First-principles data

GaAlNP in Pmc21
functional: r2SCAN+D3(BJ)-ATM
electron effective mass: 0.28 m_0

SrPt2In3 in Cmcm, (110) surface, 13.5 Å film
functional: r2SCAN+SOC
remark: doubtful: it includes the strain energy of another functional's geometry
γ_surf: 0.9 J m-2

triclinic W₂SnS₄Se₂ in P1, tellurium substituting for sulfur (site 4 of 4), 1 in every 16 substituted
functional: r2SCAN meta-GGA
calculated largest gap near EF: 0.458 eV
calculated electronic gap between occupied and empty levels: 0.458 eV

tetragonal Ca₅ZnIn₄ in P4/mmm, (1 1 0) slab, slab thickness = 10.7 Å
functional: r2SCAN+SOC
remark: doubtful: the cells may differ in a second way, such as a distortion that only some of them made, so their differences needn't come from the stated change
density of states within about 0.2 eV of the Fermi energy: 0.517 states/eV per atom

trigonal ordered PtSe₁.₅Te₀.₅ in P3m1, neutral platinum-site vacancy (site 2 of 4), 36 atoms per supercell
functional: r2SCAN meta-GGA
density of states within about 0.4 eV of the Fermi energy: 0.306 states/eV per atom

Co₃Ga, thin (100)-oriented layer, thickness: approx. 7 Å
functional: WC
magnetic moment: 1.0 μ_B/atom

Pd5Te2 in C2/m
functional: DFT (PBEsol)
heat of formation: -0.3 eV/atom

triclinic CuAgAs₂O₄ in P1
functional: MACE-MPA-0 (machine-learned potential)
bulk modulus B: 28 GPa

tetragonal Y₂PdAu₃Al₄ in P4̄m2
functional: SOGGA11
density of states within about 0.4 eV of the Fermi energy: 0.465 states/eV per atom

Ba2BiNbO6 in R-3, neutral O vacancy, 30-atom cell
functional: HSE06 hybrid DFT
calculated largest gap near EF: 2.022 eV
calculated electronic gap between occupied and empty levels: 2.022 eV
experiment: Ba2BiNbO6 (double perovskite, R-3): band gap 2.8 eV (film, 300 K, UV-vis-NIR absorption)

Sc2Ag3Ga2 in C2/m
functional: r2SCAN meta-GGA
length of lattice vector a: 4.117 Å
unit-cell parameter b: 19.01 Å
lattice constant c: 3.249 Å

tetragonal BaLa₂FeS₅ in I4/mcm, chromium substituting for iron, 1 in every 4 substituted
functional: r2SCAN+rVV10
remark: doubtful: it includes the strain energy of another functional's geometry
substitution energy: -0.3 eV

tetragonal Sr₃Nb₂O₇ in I4/mmm, vanadium substituting for niobium, 1 in every 4 substituted
functional: r2SCAN+D3(BJ)-ATM
substitution energy: -0.9 eV

tetragonal BaRh₄Sn₆ in I4̄2m
functional: PET-OMAD-S (machine-learned potential)
lowest zone-center optical phonon frequency (negative if imaginary): 62.51 cm-1

monoclinic InVO4 in C2/m, P substituting for O (site 1 of 5), 1 in 32
functional: HSE06 hybrid DFT
substitution energy: 6.2 eV

monoclinic BiO₂ (dibismuth tetroxide) in C2/c, (0 0 1) slab, slab thickness = 9.3 Å
functional: DFT (PBEsol)
workfunction: 6.4 eV